DFT results

[DFT (PBEsol)] SiO2 [P21], (100) slab, 4.4 Å film: E_vac − E_VBM = 8.37 eV [measured: SiO2 (amorphous): ionisation energy 9.4 eV]
[HSE06@PBE] SnS2 [Fd-3m], (001) slab, 10.4 Å film: E_vac − E_VBM = 6.61 eV [measured: SnS2 (2H polytype, hexagonal layered, P-3m1): ionisation energy 6.44 eV (single crystal, (001) face, 300 K, XPS valence band and secondary electron cut-off)]
[DFT (PBE)] 2H-GaP, (10-10) slab, 6.7 Å film: E_vac − E_VBM = 5.33 eV [measured: GaP (F-43m): ionisation energy 6.01 eV]
[DFT (PBEsol)] YScInN3 [Imm2], (010) slab, 9.4 Å film: E_vac − E_VBM = 3.93 eV
[DFT (PBEsol)] ordered Ge0.5Si0.5O2 [P21/c], (010) slab, 4.4 Å film: E_vac − E_VBM = 8.61 eV
[DFT (PBE)] B1 RbF, (001) slab, 17.2 Å film: E_vac − E_VBM = 5.68 eV
[DFT (PBEsol)] InTaO4, (001) thin film, about 8 Å thick: E_vac − E_VBM = 6.62 eV
[DFT (PBEsol)] Ta2O5 [Cmmm], (010) surface, 6.6 Å film: E_vac − E_VBM = 5.68 eV
[DFT-LDA] monoclinic HfO2 [P21/c], (010) surface, 7.7 Å film: E_vac − E_VBM = 3.94 eV
[RPBE+D3] alpha-Ga2O3 [R-3c], (0001) surface, 9.0 Å film: E_vac − E_VBM = 6.91 eV
[DFT (PBE)] BVS4 [I-4], (100) slab, 5.0 Å film: E_vac − E_VBM = 5.87 eV
[DFT (PBEsol)] ordered Ga0.8Al0.2P [Imm2], (100) slab, 7.8 Å film: E_vac − E_VBM = 5.49 eV
[DFT (PBE)] KSbO3 [R-3], (11-20) slab, 5.5 Å film: E_vac − E_VBM = 6.07 eV
[RPBE+D3] Bi4AsTe4Cl [C2/m], 2D sheet, 2 layers: E_vac − E_VBM = 4.63 eV
[HSE06 hybrid DFT] zincblende HgSe [F-43m], (110) slab, 11.1 Å film: E_vac − E_VBM = 5.82 eV [measured: HgSe (F-43m): ionisation energy 5.8 eV (photoelectric threshold)]
[DFT (PBE)] Cu3In2AlO6 [C2/m], (010) slab, 4.8 Å film: E_vac − E_VBM = 4.32 eV
[PBE+D3] SrFCl [P63/mmc], (11-20) slab, 6.2 Å film: E_vac − E_VBM = 5.75 eV
[r2SCAN meta-GGA] B3Al2As5 [C2], (100) slab, 8.2 Å film: E_vac − E_VBM = 4.78 eV
[PBE+D3(BJ)] InGaS2 [R3m], sheet, 2 layers (remark: doubtful): E_vac − E_VBM = 6.32 eV
[PBE+D3(BJ)] KSb2 [C2/m], (010) slab, 6.3 Å film: E_vac − E_VBM = 2.48 eV
[r2SCAN meta-GGA] SrCuSb [P63/mmc], (11-20) slab, 8.9 Å film: E_vac − E_VBM = 3.75 eV
[DFT (PBEsol)] beta-Sb2O3, (001) slab, 8.1 Å film: E_vac − E_VBM = 5.78 eV
[r2SCAN meta-GGA] ordered Mg0.5Cd0.5S0.5Te0.5 [R3m], (11-20) slab, 4.3 Å film: E_vac − E_VBM = 6.26 eV
[DFT (PBE)] Li2HfF6 [P-31m], (10-10) surface, 12.9 Å film: E_vac − E_VBM = 8.63 eV